Calculations on MoAg (Cmmm, orthorhombic) (under biaxial strain of -2.4% in the (100) plane) with DFT (r2SCAN) yield a volume per atom of 16.1 Å³ per atom.
With rigid-ion Morse (force field), we obtain for LiNbO3-type zinc metagermanate (R3c, rhombohedral) (under biaxial strain of -1% in the (10-10) plane) a volume per atom of 9.3 Å³ per atom.
Calculations on CsCaI2Br (Pmmm, orthorhombic) (under biaxial strain of -2% in the (001) plane) with DFT (LDA) yield a volume per atom of 36.3 Å³ per atom.
As measured, unstrained CsAlO2 (Fd-3m) has a volume of 16.60 Å³/atom (diffraction). Calculations on CsAlO2 (cesium aluminate) (Fd-3m, cubic) (under biaxial strain of -1% in the (001) plane) with DFT-PBE yield a volume per atom of 17.3 Å³ per atom.
With SevenNet-0+D3(BJ) (machine-learned potential), we obtain for RbKSn2O3 (R-3m, rhombohedral) a volume per atom of 21.7 Å³ per atom.
Calculations on K2TaNbO6 (Fm-3m, cubic) with DFT-PBEsol yield a volume per atom of 12.7 Å³ per atom.
Calculations on Ag3Cu3Sn2 (Pm, monoclinic) with DFT-PBEsol yield a volume per atom of 16.1 Å³ per atom.
Experiment gives LuS (Fm-3m) a volume of 18.85 Å³/atom (diffraction). Calculations on rocksalt lutetium monosulfide with PBE+D3 yield a volume per atom of 19.0 Å³ per atom.
Calculations on ordered Al2S1.5Se1.5 (P2/m, monoclinic) with DFT (LDA) yield a volume per atom of 19.7 Å³ per atom.
With GFN1-xTB (tight binding), we obtain for Ga2AlAs3 (Imm2, orthorhombic) (under biaxial strain of +1.6% in the (001) plane) a volume per atom of 23.6 Å³ per atom.
With DFT (LDA), we obtain for Hf2WTiO8 (Cmmm, orthorhombic) a volume per atom of 11.4 Å³ per atom.
With PET-MAD-S 1.6 (machine-learned potential), we obtain for ScP2S4I (P4/mmm, tetragonal) a volume per atom of 24.5 Å³ per atom.